First-principles data

LiYMn3O8 (No. 8) / a Pourbaix diagram (r²SCAN+U, with tabulated energies of ions and oxides) / max. dissolved or volatilized atom fraction (O and H not counted, pH 14, E = 0.6 to 1.5 V) 80 % / V(O-containing solid products)/V(parent) at maximum ΔG_pbx over 0.6 to 1.5 V, pH 14 0.40 / largest thermodynamic driving force for aqueous decomposition at pH 14 over the 0.6 to 1.5 V potential window 0.15 eV atom⁻¹